{"formula": "rutile hafnium(IV) oxide", "sg": "P4₂/mnm", "expt.": "HfO2 (monoclinic, P21/c): smallest direct gap 5.61 eV (powder, 300 K, diffuse reflectance)", "xc": "WC", "calculated minimum direct band gap [eV]": 3.832}
{"formula": "cubic silicon(IV) bromide", "sg": "I4̄3m", "case": "P = 2 GPa", "xc": "HSE06+D3", "calculated minimum direct band gap [eV]": 5.177, "directionally averaged hole effective mass (harmonic mean) [m_0]": 1.121}
{"formula": "triclinic C₁₇H₁₀N₅O₈Te₄", "sg": "P1̄", "xc": "DD-r2SCANH", "remark": "doubtful: the k-mesh, or the interpolation on it, may be too coarse", "calculated minimum direct band gap [eV]": 1.389}
{"formula": "trigonal ZrSn₂PtS₈", "sg": "P3m1", "case": "+3% strain applied along the [11̄00] axis", "xc": "DD-PBE0", "calculated minimum direct band gap [eV]": 1.731}
{"formula": "orthorhombic CdHgSSe", "sg": "Ima2", "xc": "B3LYP", "calculated minimum direct band gap [eV]": 1.131}
{"formula": "orthorhombic Ti₃Pt₃Ge₂Si", "sg": "Imm2", "case": "biaxial ε_∥ = +1.6%, (001) plane", "xc": "HSE", "calculated minimum direct band gap [eV]": 1.753}
{"formula": "delafossite silver aluminium oxide", "sg": "R3̄m", "case": "-1.5% strain applied along the [112̄0] axis", "xc": "LDA", "calculated minimum direct band gap [eV]": 2.698}
{"formula": "rhombohedral CdGa₄Sb₄S", "sg": "R3m", "xc": "SCAN", "remark": "doubtful: the gap is so narrow that the bands may be crossed or inverted", "calculated minimum direct band gap [eV]": 0.059}
{"formula": "triclinic C₁₈H₁₂N₂S₂", "sg": "P1̄", "xc": "HSEsol", "calculated minimum direct band gap [eV]": 1.267}
{"formula": "AlPS2Se2", "sg": "P1", "xc": "DD-RSH-CAM", "calculated minimum direct band gap [eV]": 3.685}
{"formula": "monoclinic ruthenium tetraoxide", "sg": "C2/c", "case": "biaxial ε_∥ = -3%, (100) plane", "xc": "HSE06+D3(BJ)", "calculated minimum direct band gap [eV]": 3.494, "directionally averaged hole effective mass (harmonic mean) [m_0]": 2.078}
{"formula": "rhombohedral ScBN₂", "sg": "R3m", "xc": "GGA-PBEsol", "calculated minimum direct band gap [eV]": 2.559}